## seligmannite CuPbAsS3
SCAN+rVV10 results
calculated widest gap near the Fermi level: 0.943 eV
calculated gap between filled and empty levels: 0.943 eV
lab value: band gap = 1.31 eV (orthorhombic)

## Li2CdSiO4 [Pmn21], Sb substituting for Si, 1 in 4
mBJ results
calculated widest gap near the Fermi level: 3.736 eV
calculated gap between filled and empty levels: 0.000 eV

## Cd7ZnSeTe7 [Cm, monoclinic], S_Te (site 3 of 7), substituted fraction x = 1/21
HISS results
calculated widest gap near the Fermi level: 1.595 eV
calculated gap between filled and empty levels: 1.595 eV

## InGaAl2O6 [R-3, rhombohedral]
PBEsol+D3(BJ) results
calculated widest gap near the Fermi level: 3.181 eV
calculated gap between filled and empty levels: 3.181 eV

## BeCd4SSe4 [R3m]
PBE0-1/3+SOC results
calculated widest gap near the Fermi level: 2.827 eV
calculated gap between filled and empty levels: 2.827 eV

## Y2Si2O7 [P21/m], Nb substituting for Si (site 2 of 2), 1 in 8
DFT-HSE06 results
calculated widest gap near the Fermi level: 3.648 eV
calculated gap between filled and empty levels: 2.367 eV
net spin moment of the cell: 1 μB
largest spin moment on one atom: 0.372 μB

## Pb4SnS4Se [C2/m, monoclinic], neutral O_i, 30-atom supercell
HISS results
remark: doubtful: the cells may differ in a second way, such as a distortion that only some of them made, so their differences needn't come from the stated change
calculated widest gap near the Fermi level: 0.755 eV
calculated gap between filled and empty levels: 0.755 eV

## Zr2TiS6 [P-3m1, trigonal], neutral Cu_i, 36-atom supercell
LDA (VWN) results
calculated widest gap near the Fermi level: 0.272 eV
calculated gap between filled and empty levels: 0.000 eV

## MgAl10O16 [R3m, rhombohedral], neutral Vac_O (site 4 of 8), 27-atom supercell
DFT-HSE06 results
calculated widest gap near the Fermi level: 3.737 eV
calculated gap between filled and empty levels: 3.737 eV

## tetragonal indium monotelluride, vanadium substituting for In (4-fold site), substituted fraction x = 1/16
HISS results
remark: doubtful: the run may have ended in a false, metastable or unconverged electronic or spin state
calculated widest gap near the Fermi level: 0.564 eV
largest spin moment on one atom: 2.713 μB
lab value: undoped InTe (tetragonal TlSe-type, I4/mcm): band gap = 0.4 eV (77 K, scanning tunnelling spectroscopy)

## SnGe3Si6 [Cm]
DFT-HSE06 results
remark: doubtful: the k-points may have missed a band edge, or a crossing of bands
calculated widest gap near the Fermi level: 0.694 eV
calculated gap between filled and empty levels: 0.694 eV

## Rb2ScAgF6 [R-3, rhombohedral]
DFT-HSE06 results
calculated widest gap near the Fermi level: 5.298 eV
calculated gap between filled and empty levels: 5.298 eV

## MgSc2HfO6 [R3, rhombohedral], neutral Vac_Sc (site 1 of 2), 40-atom supercell
DFT-HSE06 results
calculated widest gap near the Fermi level: 3.783 eV
calculated gap between filled and empty levels: 2.133 eV
net spin moment of the cell: 3 μB
largest spin moment on one atom: 0.639 μB

## Tl3CO3F [P63/m]
DFT-r2SCAN results
calculated widest gap near the Fermi level: 2.940 eV
calculated gap between filled and empty levels: 2.940 eV

## LN-type zinc metatitanate, Pb_Ti, substituted fraction x = 1/8
DFT-HSE06 results
calculated widest gap near the Fermi level: 3.842 eV
calculated gap between filled and empty levels: 3.842 eV
lab value: undoped ZnTiO3 (R-3): band gap = 3.1 eV

## BeZn3S4 [P-43m], Cd substituting for Zn, 1 in 12
DFT-HSE06 results
calculated widest gap near the Fermi level: 3.811 eV
calculated gap between filled and empty levels: 3.811 eV